[MACE-MPA-0 (machine-learned potential)] Fe2Mn (I4/mmm), (001) surface, 5.3 Å film: surface energy = 2.81 J/m2
[PBEsol] In2AlGa3N6(10-10) surface (P31m), 14.8 Å film: electron affinity = 4.24 eV
[PBEsol] Mo4GaS8 (F-43m), (001) surface, 14.5 Å film: density of states within about 0.2 eV of the Fermi level = 0.525 states/eV per atom, spin polarisation near the Fermi level = -4.81 %, largest spin moment on one atom = 0.062 μB
[HSE06@PBE] potassium tetrafluoroaurate(III) (KAuF4) (I4/mcm), neutral V_F center, 24-atom cell: computed gap between filled and empty levels = 2.546 eV, net spin moment of the cell = 1 μB, largest spin moment on one atom = 0.512 μB
[PBE+D3(BJ)] 1T-Nb2CS2 (P-3m1), 2D sheet, 2 layers: mean distance to the nearest neighbour = 2.326 Å, height between the outermost atoms = 14.14 Å, mean spacing of the layers = 8.476 Å
[LDA] AlN (Fm-3m), (110) surface, 8.6 Å film: ionization energy = 4.73 eV; vs experiment: AlN (P63mc): ionisation energy = 9.5 eV (air-exposed epitaxial film, unchanged after sputter and anneal, synchrotron ARUPS)
[PBE+D3(BJ)] WNbTe4 (Cm), 2D sheet, 2 layers: density of states within about 0.2 eV of the Fermi level = 0.544 states/eV per atom
[PBE] wurtzite gallium monoarsenide(10-10) surface (P6_3mc), 13.9 Å film (remark: doubtful: it includes the strain energy of another functional's geometry): surface energy = 0.50 J/m2; vs experiment: GaAs (zinc-blende, F-43m): surface energy = 0.86 J/m² ((110) face)
[LDA (VWN)] Janus SnSSe, 2D sheet, 1 layer: computed smallest direct gap = 1.233 eV
[PBEsol] ordered Mg0.25Zn0.75O (P3m1), Al_Zn center (site 5 of 6), 1 in 18: computed widest gap near the Fermi level = 0.763 eV, computed gap between filled and empty levels = 0.000 eV; vs experiment: Mg0.25Zn0.75O (alloy, wurtzite, P63mc): band gap = 3.8 eV (film, 300 K, optical absorption)
[PET-OMat-S+D3(BJ) (machine-learned potential)] NiPtK4H4 (P4/mmm): volume = 19.1 Å³/atom
[r2SCAN] W4Mo3N7 (P-6m2), Nb substituting for Mo (site 2 of 2), 16.7% Nb: lattice constant a = 2.868 Å, lattice constant c = 20.18 Å, mean distance from the doped site to its 6 nearest neighbours = 2.226 Å, change in volume per atom = 0.446 %
[PET-OMat-S (machine-learned potential)] Sc5Si3 (P6_3/mcm), neutral V_Sc center (8-fold site), 32-atom cell, Sc-rich: defect formation energy = 2.55 eV
[LDA] Mo4S6SeTe (P3m1), Cl substituting for S (site 5 of 6), 1 in 18 (remark: doubtful): net spin moment of the cell = 0.039 μB, largest spin moment on one atom = 0.010 μB
[GFN1-xTB (tight binding)] Al4PSbAs2 (Cm): volume = 22.3 Å³/atom
[PBEsol] monoclinic caustic soda(010) surface (P2_1/m), 10.1 Å film: distance between the film's outermost nuclei = 9.445 Å, shortest distance between two atoms = 0.973 Å